Simulation summary

In experiments on FeS2 (Pa-3) at ambient pressure, the volume is 13.25 Å³/atom (diffraction). Within PET-MAD-S 1.6 (machine-learned potential), pyrite FeS$_{2}$ (under an applied pressure of 5 GPa) is found to have a volume of 12.7 Å³ per atom. Cs$_{2}$Li$_{4}$Br$_{5}$Cl (I$\bar{4}$2m, tetragonal) (under an applied pressure of 1.5 GPa) was studied in LDA, where its volume equals 25.0 Å³ per atom. CoSi$_{2}$ (P4/mmm, tetragonal) was studied in PET-OMat-S (machine-learned potential), where its lowest optical phonon at the zone centre (negative if imaginary) equals 193.9 cm⁻¹. Within LDA, TiVZn$_{4}$ (F$\bar{4}$3m, cubic) (remark: not the ground state) is found to have a magnetic moment of 0.24 μB per atom. Within r2SCAN+D3(BJ), SrTiF$_{5}$ (C2/c, monoclinic) (under an applied pressure of 1.5 GPa) is found to have a volume of 15.9 Å³ per atom. Within PBEsol, VNb$_{4}$N$_{5}$ (P$\bar{6}$m2, hexagonal) is found to have a bulk modulus of 337 GPa. Within rVV10, AlSe$_{2}$ (P$\bar{1}$, triclinic) is found to have a highest zone-centre vibration of the computed cell of 431.6 cm⁻¹. Within optB88-vdW, Cd5ZnSe6 (P3m1) (on the lattice of Cd5ZnS6) is found to have a calculated band gap of 0.99 eV. ordered Mg$_{0.25}$Zn$_{0.75}$Se (P3m1, trigonal) was studied in PBEsol (remark: doubtful), where its lattice thermal conductivity along the c axis at 300 K equals 9.322 W/(m K). Within r2SCAN+SOC, V$_{2}$Pt$_{3}$Ir$_{3}$ (P$\bar{6}$m2, hexagonal) is found to have a density of states within about 0.2 eV of the Fermi level of 0.822 states/eV per atom. Sc$_{2}$In$_{2}$Ga$_{3}$N$_{7}$ (R3m, rhombohedral) was studied in LDA, where its calculated band gap equals 0.55 eV. InGa$_{2}$BP$_{4}$ (R3m, rhombohedral) (+1% equibiaxial strain in (0001), other strain components zero) was studied in r²SCAN (remark: without LO-TO splitting), where its highest zone-center phonon equals 720 cm⁻¹. ordered GdCuGe$_{0.5}$Sn$_{0.5}$ (P$\bar{6}$m2, hexagonal) was studied in PBEsol+SOC, where its density of states within about 0.2 eV of the Fermi level equals 0.322 states/eV per atom, its largest spin moment on one atom equals 6.764 μB and its largest orbital moment on one atom, in size equals 0.057 μB. In experiments on unstrained BaTe (Fm-3m), the volume is 42.62 Å³/atom (diffraction). rock salt BaTe (Fm$\bar{3}$m, cubic) (ε$_{biax}$ = +3% in the (110) plane) was studied in PBEsol, where its volume equals 43.5 Å³ per atom. NbWS$_{3}$Se (P3m1, trigonal) was studied in PBEsol, where its calculated band gap equals 0.00 eV. Cu$_{2}$Sn$_{2}$AsBiSb$_{2}$ (C2, monoclinic) was studied in optPBE-vdW, where its formation energy equals 0.07 eV per atom.